Calculated properties

## Cl1 N1 Pt2 [P-4m2], -0.8% biaxial strain in the (001) plane
PET-OMat-S (machine-learned potential) results
remark: without LO-TO splitting
highest optical phonon frequency at Γ: 712 cm^-1

## Hf1 O6 Pb2 Ti1 [P4/mmm]
DFT-PBEsol results
remark: without LO-TO splitting
highest optical phonon frequency at Γ: 751 cm^-1

## Ge1 Si5 Sn2 [Cm]
GFN1-xTB (tight binding) results
remark: without LO-TO splitting
highest optical phonon frequency at Γ: 456 cm^-1

## hcp lithium metal [P63/mmc], -1% uniaxial strain along [11-20]
optB88-vdW results
remark: without LO-TO splitting
highest optical phonon frequency at Γ: 319 cm^-1

## C2 Nb1 Zr1 [P4/mmm]
DFT-r2SCAN results
remark: without LO-TO splitting
highest optical phonon frequency at Γ: 618 cm^-1

## As1 In2 P1 [P-4m2]
RPBE results
remark: without LO-TO splitting
highest optical phonon frequency at Γ: 274 cm^-1

## Fe6PdNi [P4/mmm]
PET-OMat-S (machine-learned potential) results
remark: doubtful: it relaxed to a cell whose proportions differ from the given one's by over 8%; without LO-TO splitting
highest optical phonon frequency at Γ: 285 cm^-1

## NiSi2 [Fm-3m], +1.2% uniaxial strain along [001]
DFT-PBEsol results
remark: without LO-TO splitting
highest optical phonon frequency at Γ: 335 cm^-1

## Cu6 Nb1 Ta1 Te8 [P-42m]
PET-MAD-S 1.6 (machine-learned potential) results
remark: without LO-TO splitting
highest optical phonon frequency at Γ: 260 cm^-1

## Al2 O6 Pb1 Zr1 [P4/mmm]
MACE-MPA-0+D3(BJ) (machine-learned potential) results
remark: without LO-TO splitting
highest optical phonon frequency at Γ: 850 cm^-1

## carbon (C) [Fd-3m]
AIREBO (force field) results
remark: without LO-TO splitting
highest optical phonon frequency at Γ: 1628 cm^-1
measured: highest zone-centre phonon 1332 cm⁻¹ (diamond, single crystal, T2g, Raman)

## TiTaO4 [P-4m2]
DFT-PBE results
remark: without LO-TO splitting
highest optical phonon frequency at Γ: 674 cm^-1

## zinc-blende aluminum phosphide, +1.6% biaxial strain in the (001) plane
PBE+D3(BJ) results
remark: without LO-TO splitting
highest optical phonon frequency at Γ: 440 cm^-1
measured: unstrained AlP (F-43m): zone-centre TO phonon 54.6 meV (300 K)

## LuGaPAs [Pmm2], -1.6% biaxial strain in the (010) plane
DFT-PBEsol results
remark: without LO-TO splitting
highest optical phonon frequency at Γ: 317 cm^-1

## corundum-type thallic oxide
DFT (LDA) results
remark: without LO-TO splitting
highest optical phonon frequency at Γ: 523 cm^-1

## Nb1 Ru2 Ti1 [P4/mmm]
MACE-MPA-0 (machine-learned potential) results
remark: without LO-TO splitting
highest optical phonon frequency at Γ: 279 cm^-1

## Ge1 Si1 [P3m1], +1.5% uniaxial strain along [0001], other dimensions held
Tersoff (force field) results
remark: without LO-TO splitting
highest optical phonon frequency at Γ: 500 cm^-1
measured: Si0.5Ge0.5 (diamond-type random alloy, Fd-3m): highest zone-centre phonon 490 cm⁻¹ (film, 300 K, Raman scattering)

## cubic perovskite lead metastannate
DFT-PBEsol results
remark: without LO-TO splitting
highest optical phonon frequency at Γ: 677 cm^-1

## Mg3 O4 Zn1 [Cmmm]
DFT-PBE results
remark: without LO-TO splitting
highest optical phonon frequency at Γ: 542 cm^-1

## wurtzite zinc telluride, +1.6% biaxial strain in the (0001) plane
DFT-PBE results
remark: without LO-TO splitting
highest optical phonon frequency at Γ: 166 cm^-1
measured: unstrained ZnTe (zinc blende, F-43m): highest zone-centre phonon 177 cm⁻¹ (single crystal, 300 K, off-resonance Raman)

## rock-salt GaN [Fm-3m]
DFT-PBEsol results
remark: without LO-TO splitting
highest optical phonon frequency at Γ: 242 cm^-1
measured: GaN (F-43m): highest zone-centre phonon 552 cm⁻¹

## Pb2MgSe2Te [P-3m1]
PET-MAD-S 1.6 (machine-learned potential) results
remark: without LO-TO splitting
highest optical phonon frequency at Γ: 219 cm^-1

## Al2 Bi1 Lu1 O6 [P4/mmm]
DFT-PBEsol results
remark: without LO-TO splitting
highest optical phonon frequency at Γ: 796 cm^-1

## Ni1 Ti2 [Fm-3m]
PET-MAD-S 1.6 (machine-learned potential) results
remark: without LO-TO splitting
highest optical phonon frequency at Γ: 247 cm^-1

## Hf1 O4 V1 [Pc]
PET-OMat-S (machine-learned potential) results
remark: without LO-TO splitting
highest optical phonon frequency at Γ: 726 cm^-1

## C3 Mo1 Si3 W2 [I4mm]
PET-MAD-S 1.6 (machine-learned potential) results
remark: without LO-TO splitting
highest optical phonon frequency at Γ: 1125 cm^-1

## Al2 As5 Ga1 In2 [Imm2]
PET-OMat-S (machine-learned potential) results
remark: without LO-TO splitting
highest optical phonon frequency at Γ: 341 cm^-1

## rubidium hexafluorophosphate (RbPF6) [R-3]
DFT-r2SCAN results
remark: without LO-TO splitting
highest optical phonon frequency at Γ: 805 cm^-1

## Au2 La1 Si2 [I4/mmm]
PET-MAD-S 1.6 (machine-learned potential) results
remark: without LO-TO splitting
highest optical phonon frequency at Γ: 477 cm^-1

## Ga1 N2 Sc1 [R3m]
DFT-PBE results
remark: without LO-TO splitting
highest optical phonon frequency at Γ: 619 cm^-1

## Pb3 S5 Se1 Zn3 [P3m1]
MACE-MPA-0 (machine-learned potential) results
remark: without LO-TO splitting
highest optical phonon frequency at Γ: 276 cm^-1

## C3 Ge5 [Pm]
PET-MAD-S 1.6 (machine-learned potential) results
remark: without LO-TO splitting
highest optical phonon frequency at Γ: 685 cm^-1